DFT results

formula & space group & case & observed & method & remark & result \\
\hline
NbSbF & R3m & (11$\bar{2}$0) surface plane, 6.1 Å slab & - & PBEsol & - & workfunction 4.55 eV \\
ordered HgS$_{0.5}$Se$_{0.5}$ & P3m1 & Al substitutional on Hg (next to 1 S and 3 Se), 1/16 substitution & - & AM05 & doubtful: it includes the strain energy of another functional's geometry & ΔE$_{sub}$ -0.96 eV \\
CoCuAl$_2$ & P4/mmm & - & - & r2SCAN & - & net magnetic moment μ 0.18 μB per atom \\
Sn$_3$S$_2$Se$_4$ & C2/m & free-standing 2D crystal, 1L & - & PBE+D3(BJ) & - & energy of cleavage 0.34 J/m² \\
ordered Al$_{0.5}$Ga$_{0.5}$N & Cm & - & - & MACE-MPA-0 (machine-learned potential) & - & ΔE$_f$ -1.00 eV atom⁻¹ \\
rock-salt scandium phosphide & Fm$\bar{3}$m & - & formation enthalpy = -343 kJ/mol (298 K, Knudsen effusion at 1767-2209 K) & MACE-MPA-0 (machine-learned potential) & - & ΔE$_f$ -1.50 eV atom⁻¹ \\
Co$_3$Ni$_2$Si$_{10}$ & C2/m & Zn substitutional on Si (site 5 of 5), 1/30 substitution & - & PBE & - & near-Fermi-level density of states (DOS, window half-width ≈ 0.4 eV) 0.250 states/eV per atom \\
Ti2Mo2CN & I-4m2 & neutral Mo vacancy, 30-atom cell, from the pure elements & - & PBE & - & E$_{form}$ 2.21 eV \\
RuB2 & Pmmn & - & - & optB88-vdW & - & near-Fermi-level density of states (DOS, window half-width ≈ 0.2 eV) 0.213 states/eV per atom \\
YScN2 & P4/nmm & - & - & PET-MAD-S 1.6+D3(BJ) (machine-learned potential) & without LO-TO splitting & highest Γ-point phonon frequency 623 1/cm \\
α-SnO & P4/nmm & sheet, 1 layer & SnO (P4/nmm): ionisation energy = 4.65 eV (film, p-type, measured in air, photoelectron spectroscopy in air) & PBE+D3(BJ) & - & ionization potential (IP) 5.40 eV \\
Bi$_3$SbSe$_2$Te$_4$ & Pm & free-standing 2D crystal, 1L & - & HSE06@PBE & - & computed VBM–CBM gap 1.26 eV \\